DFT results

formula & symmetry & system & theory & remark & result & observed \\
\hline
LiOH & #129 & Pb_Li center, under -1% of biaxial strain in the (001) plane, 1 in 8 & PBE+D3(BJ) & doubtful & calculated largest spacing between adjacent energy levels near the Fermi level 1.068 eV & - \\
Cd5SeTe4 & Cm & - & mBJ & - & calculated largest spacing between adjacent energy levels near the Fermi level 1.584 eV; calculated HOMO-LUMO gap 1.584 eV & Cd5SeTe4 (alloy, F-43m): band gap = 1.43 eV (photoluminescence) \\
zinc-blende SiGe & - & Sn_Si center, 1 in 16 & WC & - & calculated largest spacing between adjacent energy levels near the Fermi level 0.501 eV; calculated HOMO-LUMO gap 0.501 eV & Si0.5Ge0.5 (alloy, amorphous): optical gap = 1.43 eV (film, hydrogenated a-Si,Ge:H, about 50 at.% Ge, magnetron sputtered, Tauc plot) \\
wurtzite MgTe & - & neutral v_Te center, under -0.5% of biaxial strain in the (0001) plane, 36-atom cell & HSE06@PBE & - & calculated largest spacing between adjacent energy levels near the Fermi level 1.994 eV; calculated HOMO-LUMO gap 1.994 eV & undoped MgTe (β, wurtzite, P63mc): band gap = 3.49 eV (direct) \\
ScIn3O6 & #146 & - & HSEsol & - & calculated largest spacing between adjacent energy levels near the Fermi level 3.362 eV; calculated HOMO-LUMO gap 3.362 eV & - \\
thortveitite-type In2Ge2O7 & C2/m & - & HSE06@PBE & - & calculated largest spacing between adjacent energy levels near the Fermi level 3.398 eV; calculated HOMO-LUMO gap 3.398 eV & band gap = 4.43 eV \\
TaNbO5 & Pmc21 & Cl substituting for O (next to 1 Nb and 2 Ta), 1 in 20 & rSCAN & - & calculated largest spacing between adjacent energy levels near the Fermi level 2.321 eV; calculated HOMO-LUMO gap 0.000 eV & - \\
SrSi6N8 & #44 & C_N center (site 1 of 3), 12.5% C & HSE06@PBE & - & calculated largest spacing between adjacent energy levels near the Fermi level 1.821 eV; calculated HOMO-LUMO gap 1.656 eV; cell spin magnetic moment 1 Bohr magnetons; maximum local spin moment 0.211 Bohr magnetons & undoped SrSi6N8 (Imm2): band gap = 3.6 eV (powder, diffuse reflectance edge) \\
GeSi2N4 & #122 & - & mBJ & - & calculated largest spacing between adjacent energy levels near the Fermi level 4.294 eV; calculated HOMO-LUMO gap 4.294 eV & - \\
HgZnSeTe & #160 & - & LAK & - & calculated largest spacing between adjacent energy levels near the Fermi level 0.345 eV; calculated HOMO-LUMO gap 0.345 eV & - \\
La2Si2O7 & P21/m & Cl substituting for O (site 4 of 5), 1 in 28 & PBE0@PBE & - & calculated largest spacing between adjacent energy levels near the Fermi level 5.822 eV; calculated HOMO-LUMO gap 1.599 eV; cell spin magnetic moment 0.999 Bohr magnetons; maximum local spin moment 0.129 Bohr magnetons & - \\
YScInN3 & Imm2 & C substituting for N (next to 1 In, 4 Sc and 1 Y), under -1% of biaxial strain in the (100) plane, 6.67% C & PBE & doubtful: the moment doesn't fit the electron count, so bands are partly filled on this k-mesh & calculated largest spacing between adjacent energy levels near the Fermi level 0.376 eV; calculated HOMO-LUMO gap 0.000 eV & - \\
ZnSiO3 & #44 & neutral v_O center (site 1 of 4), 30-atom cell & HSE06@PBE & - & calculated largest spacing between adjacent energy levels near the Fermi level 3.312 eV; calculated HOMO-LUMO gap 3.312 eV & - \\
ScGaO3 & #8 & - & HSEsol & - & calculated largest spacing between adjacent energy levels near the Fermi level 4.376 eV; calculated HOMO-LUMO gap 4.376 eV & - \\
Cs2AgInCl6 double perovskite & #225 & - & PBE+D3 & - & calculated largest spacing between adjacent energy levels near the Fermi level 0.996 eV; calculated HOMO-LUMO gap 0.996 eV & - \\
β-Si3N4 & #176 & - & HSE06 & - & calculated largest spacing between adjacent energy levels near the Fermi level 5.712 eV; calculated HOMO-LUMO gap 5.712 eV & Si3N4 (amorphous): band gap = 5.0 eV (approximate value) \\
HfZrSe4 & #164 & - & SCAN & - & calculated largest spacing between adjacent energy levels near the Fermi level 0.411 eV; calculated HOMO-LUMO gap 0.411 eV & - \\
InAlSe2 & #8 & neutral v_Se center (site 1 of 6), 36-atom cell & PBE+D3(BJ) & - & calculated largest spacing between adjacent energy levels near the Fermi level 0.840 eV; calculated HOMO-LUMO gap 0.000 eV & - \\
Mg2TiSiO6 & #8 & neutral v_O center (next to 1 Si), 30-atom cell & HSE06 & doubtful & calculated largest spacing between adjacent energy levels near the Fermi level 1.923 eV & - \\
Hf3GeO8 & P-43m & Y substituting for Hf, 1 in 6 & PBE0 & doubtful & calculated largest spacing between adjacent energy levels near the Fermi level 6.110 eV; cell spin magnetic moment 0.234 Bohr magnetons; maximum local spin moment 0.031 Bohr magnetons & - \\
Cu2InAlO4 & #164 & neutral Al_Cu center, 32-atom cell & PBEsol & - & calculated largest spacing between adjacent energy levels near the Fermi level 0.376 eV; calculated HOMO-LUMO gap 0.345 eV & - \\
LiC & #71 & B_C center, 1 in 16 & HSE06 & doubtful & calculated largest spacing between adjacent energy levels near the Fermi level 2.194 eV & - \\
MoSSe & #187 & neutral v_Se center, 24-atom cell & HSE06 & - & calculated largest spacing between adjacent energy levels near the Fermi level 0.757 eV; calculated HOMO-LUMO gap 0.757 eV & MoSSe (P3m1): optical gap = 1.78 eV (film, 1 layer, 0 K, photoluminescence of the neutral exciton) \\
AgAlSe2 & #24 & Hg_Ag center, under -1.5% of biaxial strain in the (100) plane, 1 in 8 & r2SCAN & - & calculated largest spacing between adjacent energy levels near the Fermi level 1.240 eV; calculated HOMO-LUMO gap 0.000 eV & undoped AgAlSe2 (I-42d): band gap = 2.55 eV \\